When unstrained SnCo2Mn (Fm-3m) is measured, the saturation moment per atom is 1.27 μB.
Q: What does r2SCAN give for cubic SnCo₂Mn (#225) (applied [110]–[001] shear of +1.12%)?
A: The net magnetization is 1.30 Bohr magnetons per atom.

In experiments on unstrained Fe2CoSi (inverse Heusler Xa (Hg2CuTi type), F-43m), the saturation moment per atom is 1.248 μB.
Q: What does HISS give for inverse Heusler Fe2CoSi (F-43m) (+1.5% biaxial strain in the (001) plane, other dimensions held) (remark: doubtful: the run may have ended in a false, metastable or unconverged electronic or spin state)?
A: The net magnetization is 1.82 Bohr magnetons per atom.

Experiment gives AlMnGe (P4/nmm) a net moment of 0.567 μB/atom (extrapolated to 0 K, by magnetisation measurements, on a single crystal).
Q: What does HSE06 give for Cu2Sb-type AlMnGe (5 GPa)?
A: The net magnetization is 1.12 Bohr magnetons per atom.

Q: What does PBEsol give for tetragonal MoNbTi₃Ge₃ (#99)?
A: The net magnetization is 0.09 Bohr magnetons per atom.

As measured, unstrained Mn2CoSn (F-43m) has a saturation moment per atom of 0.745 μB (polycrystal, 5 K, SQUID).
Task: estimate the PBEsol result for Mn2CoSn (F-43m) (+1% biaxial strain in the (111) plane) (remark: doubtful: a reported test of magnetic order or of stability may not show what is said of it).
Answer: net magnetization 0.75 Bohr magnetons per atom

Q: What does PBEsol+SOC give for orthorhombic PtNO₂F₆ (#65) (3 GPa)?
A: The net magnetization is 0.05 Bohr magnetons per atom.

Measurements on unstrained Mn3Ge (D0_22, I4/mmm) find a saturation moment per atom of 0.23 μB (298 K, composition Mn3.4Ge).
Task: estimate the r²SCAN+rVV10 result for D019 Mn₃Ge (+2.4% (0001) biaxial strain).
Answer: net magnetization 2.73 Bohr magnetons per atom

Task: estimate the PBEsol+SOC result for rhombohedral BiEr₂Te (#166) (cell parameters taken from Y₂BiTe).
Answer: net magnetization 1.17 Bohr magnetons per atom